First-principles data

Within revPBE, boron substituting for carbon (BC) in NbScCS in R3m (doped with 25% boron) is found to have a density of states N(E) averaged over approximately EF ± 0.4 eV of 0.397 states/eV per atom.
the BiGaZnNi (112̄0) surface in P3m1 (6.1-Å-thick slab) was studied in SevenNet-l3i5 (machine-learned potential), where its E_surf equals 0.53 J/m2.
Within Stillinger-Weber (force field), the (100) surface of CdZn2S3 in I-4m2 (7.9 Å film) is found to have an E_surf of 1.08 J/m2.
MoC in P6₃/mmc was studied in PW91, where its theoretical band gap Eg equals 0.00 eV. In the lab, MoC (phase not stated) shows a band gap of 0 eV (a metal, no gap).
A neutral vacancy on the indium sublattice (VIn) (site 4 of 5) in ordered InP₀.₈As₀.₂ in Cm (30-atom supercell, referenced to the pure elements) was studied in r²SCAN, where its formation energy equals 4.89 eV.
Within PET-OMat-S (machine-learned potential), TaMoS4 in Pm (remark: doubtful: it includes the strain energy of another functional's geometry) is found to have an E_f of -0.94 eV atom⁻¹.
Within GGA-PBE, the Ni (1 1 1) surface (4.1-Å-thick slab) is found to have a work function φ of 5.03 eV. When it is measured, the work function is 5.2 eV ((111) face).
Within GGA-PBEsol, Br substituting for Cl in TlCl in Cmcm (1 in 12) is found to have an energy of substitution of 0.17 eV.
Within GGA-PBE, Mg2Al3InS8 in R-3m is found to have a bulk elastic modulus of 75 GPa.
Within r²SCAN, aluminum substituting for germanium (AlGe) in TiGeSi in Imm2 (doped with 20% aluminum) is found to have a density of states N(E) averaged over approximately EF ± 0.4 eV of 0.508 states/eV per atom.
Tantalum substituting for niobium (TaNb) in NbTi₂N₃ in I4/mmm (substitution level 1/5) was studied in PET-MAD-S 1.6 (machine-learned potential), where its energy of substitution equals -0.03 eV.
Within EAM (force field), the Fe₃Mo (0001) surface in P6₃/mmc (6.1-Å-thick slab) is found to have an E_surf of 1.54 J/m2.
A (001) film of InTaO4 (about 8 Å thick, with Se for the outermost O) was studied in HSE06@PBE, where its theoretical lowest direct band-gap energy E_dir equals 1.715 eV.
Within PET-OMAD-S (machine-learned potential), Ag3NbS4 in P-43m is found to have an E_f of -0.47 eV atom⁻¹.
A free-standing 2D crystal of PtSe₂ was studied in GGA-PBEsol, where its lattice parameter a equals 3.698 Å, its mean nearest-neighbor separation equals 2.500 Å, its geometric thickness (center to center of the outermost atoms) equals 2.599 Å and its mean nearest-neighbour (NN) distance of selenium for a coordination number of 3 equals 2.500 Å.
Within GGA-PBEsol, the MnCo (1 1 0) surface in Pm3̄m (9.9-Å-thick slab) is found to have an E_surf of 2.77 J/m2.
Within LDA, the CuCo₉ (0 1 0) surface in Amm2 (12.5-Å-thick slab) is found to have a density of states N(E) averaged over approximately EF ± 0.2 eV of 0.978 states/eV per atom, a spin polarisation of the electronic states near the Fermi level of -71.45 % and a largest local magnetic moment (spin contribution) of 1.844 μB.
Within LDA, Mg₂SiGeO₆ in R3 is found to have a mass density of 4.501 g/cm³, a mean nearest-neighbor separation of 1.840 Å, a lattice parameter a of 4.821 Å, a c lattice constant of 13.49 Å, a mean nearest-neighbour (NN) distance of silicon for a coordination number of 6 of 1.800 Å and a mean nearest-neighbour (NN) distance of germanium for a coordination number of 6 of 1.894 Å.
the VNbO₅ (0 1 0) surface in Cm (9.2-Å-thick slab) was studied in r²SCAN, where its ionization energy equals 7.01 eV.
Within MACE-MPA-0 (machine-learned potential), the AuRbO (1 1 0) surface in I4/mmm (14.0-Å-thick slab) is found to have an E_surf of 0.19 J/m2.
A neutral vacancy on the antimony sublattice (VSb) in SnSb₂Te₄ in R3̄m (28-atom supercell) was studied in rev-vdW-DF2, where its mean radial displacement of the defect's first coordination shell (positive outward) equals -0.024 Å and its largest displacement magnitude among host-lattice atoms equals 0.229 Å.
Within GGA-PBEsol, β-Sb₂Te₃ in C2/m (remark: doubtful: the k-mesh, or the interpolation on it, may be too coarse) is found to have a lattice parameter a of 7.561 Å, a unit-cell parameter b of 21.94 Å and a c lattice constant of 4.447 Å.
Within GGA-PBE, Pd₃NiPt₄Fe₄ in P1 is found to have a volume of 14.2 Å³ per atom.
A neutral vacancy on the zirconium sublattice (VZr) in TiZrHfN₃ in P3m1 (24-atom supercell) was studied in GGA-PBEsol, where its density of states N(E) averaged over approximately EF ± 0.4 eV equals 0.312 states/eV per atom.
the Fe (1 1 1) surface in Fm3̄m (15.7-Å-thick slab) was studied in r²SCAN (remark: doubtful), where its E_surf equals 3.04 J/m2. As measured, Fe (phase not stated) has a mean surface energy of 2.1 J/m² (generally measured just below melting point).
A free-standing 2D crystal of CaSiTe₃ in R3m (1L nanosheet) was studied in r²SCAN+rVV10, where its density of states N(E) averaged over approximately EF ± 0.2 eV equals 0.630 states/eV per atom.
Within GGA-PBE, a neutral aluminum-on-lanthanum antisite defect (AlLa) in Al₂YLaO₆ in R32 (40-atom supercell, referenced to the pure elements) is found to have a formation energy of 4.48 eV.
Within MACE-MPA-0 (machine-learned potential), Pt₂CoFe in Pmmm (remark: without LO-TO splitting) is found to have a highest Γ-point phonon frequency of 207 1/cm.
vacancy-ordered double perovskite SnCs₂Cl₆ was studied in GGA-PBE, where its theoretical band gap Eg equals 2.64 eV. When it is measured, the optical gap is 3.97 eV (cubic vacancy-ordered double perovskite, powder, UV-visible reflectance/absorption).
A free-standing 2D crystal of Si₃H was studied in vdW-DF2, where its ionization energy equals 5.08 eV.
Within MACE-MPA-0+D3(BJ) (machine-learned potential), the (0 0 1) facet of baddeleyite (ZrO₂) (7.8-Å-thick slab) is found to have an E_surf of 1.41 J/m2. As measured, ZrO2 (monoclinic, P21/c) has a mean surface energy of 3.4 J/m² (surface enthalpy, anhydrous surface, averaged over facets, calorimetry on nanoparticles).
Within PBE+D4, the Bi₂AuAgSr₂ (112̄0) surface in P6̄m2 (4.9-Å-thick slab) is found to have an ionization energy of 3.82 eV.